{"compound": "Ti3WN6", "space_group": "Ia-3, #206", "method": "r2SCAN", "formation energy [eV/atom]": -1.2}
{"compound": "ZnBeSe2", "space_group": "Pmc2_1, #26", "method": "r2SCAN", "theoretical density [g cm⁻³]": 4.86, "formation energy ΔEcp relative to the most competing phases [meV/atom]": 23, "cohesive energy [eV/atom]": 3.45}
{"compound": "Sc2Hf5NbN8", "space_group": "I4/mmm, #139", "system": "(001) surface", "method": "the study of adsorption in HSE06 (starting from r2SCAN's structures)", "CO adsorption energy (HSE06) [eV]": -1.43}
{"compound": "ZnMnO2", "space_group": "I-42d, #122", "method": "HSE06", "atomic volume [Å3/atom]": 13}
{"compound": "Ca3Ga2N4", "space_group": "I4_1/acd, #142", "method": "r2SCAN", "total magnetic moment per atom [Bohr magnetons per atom]": 0.0}
{"compound": "LiCo3GeO8", "space_group": "R-3m", "method": "r2SCAN", "bulk modulus K [GPa]": 81}
{"compound": "Mn3Co4Ge6", "space_group": "Cmm2, #35", "method": "r2SCAN", "theoretical density [g cm⁻³]": 8.05, "formation energy ΔEcp relative to the most competing phases [meV/atom]": 116, "cohesive energy [eV/atom]": 4.06, "DOS at the Fermi level [per eV per atom]": 0.28}
{"compound": "GaZr2NS2", "space_group": "P-3m1, #164", "method": "r2SCAN", "formation energy [eV/atom]": -1.4}
{"compound": "Ba4Sc2Hf2O11", "space_group": "Ima2, #46", "method": "HSE06", "calculated energy band gap [eV]": 3.4}
{"compound": "GdBO3", "space_group": "Pnma, #62", "method": "r2SCAN", "atomic volume [Å3/atom]": 11, "expt.": "GdBO3 (P63/mmc): volume = 12.60 Å³/atom (diffraction)"}
{"compound": "Ti3P2SI", "space_group": "P3m1, #156", "method": "r2SCAN+D4", "formation energy [eV/atom]": -1.2}
{"compound": "Ba27O26(O2)", "space_group": "I4/mmm, #139", "method": "r2SCAN", "bulk modulus K [GPa]": 75}